At the PBEsol level, orthorhombic Nb₂O₅ [Pmmn] (-2% uniaxial strain along [001]) shows a lowest optical phonon frequency at Γ (imaginary shown as negative) of 29.02 cm^-1.

According to r²SCAN+D3(BJ), rhombohedral Ga₂AsBi [R3m] (remark: doubtful: it includes the strain energy of another functional's geometry) has a formation energy of -0.14 eV atom⁻¹.

At the PBE level, cubic Pd₂Si [Fm3̄m] shows a D(E) averaged from about 0.2 eV below to about 0.2 eV above EF of 0.604 states/eV per atom and a Fermi velocity averaged over the Fermi surface of 5.558 10⁵ m/s.

According to PBE, a sheet of MnI2 has a magnetic moment per atom of 0.00 Bohr magnetons per atom.

At the PBEsol level, Ge3Si3N8 [Pm] (-3% uniaxial strain along [001], other dimensions held) shows a calculated E_gap of 3.49 eV.

At the PBEsol level, orthorhombic InGaSe₂ [I222] shows a cell volume per atom of 24.4 Å3/atom.

At the LDA level, orthorhombic TiSiO₄ [Cmmm] shows a formation energy of -3.17 eV atom⁻¹.

According to r²SCAN, orthorhombic RuCoNiGe₆ [Imm2] has a D(E) averaged from about 0.2 eV below to about 0.2 eV above EF of 0.405 states/eV per atom.

According to PBE, tetragonal TaGe₂ [I4/mmm] has a D(E) averaged from about 0.2 eV below to about 0.2 eV above EF of 0.285 states/eV per atom and a Fermi velocity averaged over the Fermi surface of 7.740 10⁵ m/s.

At the PBEsol level, orthorhombic PdNiSi₂ [Pmm2] (-2.25% uniaxial strain along [001], other dimensions held) shows a D(E) averaged from about 0.4 eV below to about 0.4 eV above EF of 0.267 states/eV per atom, a strain energy per atom of 7.812 meV per atom and a uniaxial tensile stress (negative in compression) of -9.111 GPa.

At the PBEsol+D3(BJ) level, Sr3AsSb [Pm-3m] (at 2 GPa) shows an orientationally averaged effective hole mass (harmonic average) of 0.078 m_e.

At the PBE+D3 level, hexagonal SiO₂ [P6₃22] (+1.5% biaxial strain in the (11-20) plane) shows an electron effective mass of 0.56 m_e. When SiO2 (amorphous) is measured, the electron mass is 0.5 m_e (film, tunnelling effective mass, thermally grown thin oxide, Fowler-Nordheim tunnelling).

According to PET-OMat-S (machine-learned potential), nantokite (CuCl) has a cell volume per atom of 19.7 Å3/atom. As measured, it has a volume of 19.90 Å³/atom (diffraction).

At the HSE06@PBE level, CdZnS2 [Ima2] (-4.5% biaxial strain in the (100) plane, other dimensions held) shows a calculated E_gap of 2.63 eV.

According to PET-OMat-S (machine-learned potential), MgZn4S5 [R3m] has a C44 of 25.30 GPa, a Poisson's ratio (Voigt–Reuss–Hill average) of 0.302, a longitudinal sound velocity vl (polycrystalline) of 5.469 km/s, an isotropic aggregate VS of 2.914 km/s and a θD from the mean sound velocity of 352.7 K.

According to WC, chalcopyrite MgSiAs₂ [I4̄2d] has an orientationally averaged effective hole mass (harmonic average) of 0.214 m_e, a GH of 26.45 GPa, a VRH-averaged elastic modulus E of 69.40 GPa, a C11 of 97.23 GPa and a C12 of 44.57 GPa.

At the PBE level, cubic Ca₃Pb [Pm3̄m] (+1.6% uniaxial strain along [001], other dimensions held) shows a Fermi velocity averaged over the Fermi surface of 2.386 10⁵ m/s, a strain energy per atom of 1.283 meV per atom and a uniaxial tensile stress (negative in compression) of 0.760 GPa.

At the BLYP level, B2AsSb [R3m] shows an orientationally averaged effective hole mass (harmonic average) of 0.227 m_e.

According to PBEsol, orthorhombic TiGeSi [Fdd2] has a largest Ge–ligand distance in the first coordination shell of 2.813 angstrom.

At the PBE+D3(BJ) level, InGaSSe [P3m1] (+3.6% biaxial strain in the (0001) plane) shows a lowest optical phonon frequency at Γ (imaginary shown as negative) of 22.76 cm^-1.

At the RPBE level, tetragonal PtCuAl₄ [I422] shows a D(E) averaged from about 0.2 eV below to about 0.2 eV above EF of 0.393 states/eV per atom.

At the rev-vdW-DF2 level, monoclinic HfPdSe₄ [P2/m] (+1.5% biaxial strain in the (100) plane) shows a strain energy per atom of 2.918 meV per atom and an average of the two in-plane principal stresses (tension taken as positive) of 1.413 GPa.

At the PBE level, hexagonal Ag2O [P-3m1] (+2% uniaxial strain along [11-20], other dimensions held) shows a total density of states (TDOS) at EF of 0.705 states/eV per atom, a Fermi velocity averaged over the Fermi surface of 3.399 10⁵ m/s, a strain energy per atom of 1.774 meV per atom and a uniaxial tensile stress (negative in compression) of 2.126 GPa.

According to PBE, epsilon-Ag₃Sn [Pmmn] (-0.8% uniaxial strain along [001]) has a cell volume per atom of 19.4 Å3/atom. Experiment gives unstrained Ag3Sn (Pmmn) a volume of 18.49 Å³/atom (diffraction).

At the MACE-MPA-0 (machine-learned potential) level, ScInGa2O6 [P-3m1] shows a lowest optical phonon frequency at Γ (imaginary shown as negative) of 93.96 cm^-1.

At the PBEsol level, monoclinic In₂GeSiO₇ [Cm] shows a calculated E_gap of 2.46 eV.

At the PBEsol level, MoCrB8 [C2/m] (at 6 GPa) shows a D(E) averaged from about 0.2 eV below to about 0.2 eV above EF of 0.097 states/eV per atom.

At the rSCAN level, diamond cubic Si [Fd-3m] shows a calculated smallest valence-to-conduction band gap at the same k-point of 2.742 eV. Experiment gives it a smallest direct gap of 3.4 eV (300 K).

According to r²SCAN, galena (PbS) [Fm-3m] has a lattice parameter along the a axis of 5.967 angstrom, a D_calc of 7.479 g cm⁻³, a nearest-neighbor distance averaged over all atoms of 2.984 angstrom, a smallest first-neighbour distance of lead of 2.984 angstrom and a largest Pb–ligand distance in the first coordination shell of 2.984 angstrom. In the lab, it shows a = 5.94 Å (295 K, synchrotron X-ray powder diffraction) and a density of 7500 kg/m³ (cubic, 299 K).

According to PBEsol, trigonal InAlSb₂ [P3m1] (+1% uniaxial strain along [11-20]) has a cell volume per atom of 32.0 Å3/atom.

According to PBE, fluorite CdF₂ (-2% biaxial strain in the (111) plane) has a static dielectric constant κ of 8.9. Measurements on unstrained CdF2 (Fm-3m) find a static permittivity of 8.33 (300 K, 100 kHz to 10 MHz).

According to PET-OMat-S (machine-learned potential), monoclinic Sc₂GaAlO₆ [Cm] (at 2.5 GPa) has a cell volume per atom of 11.2 Å3/atom.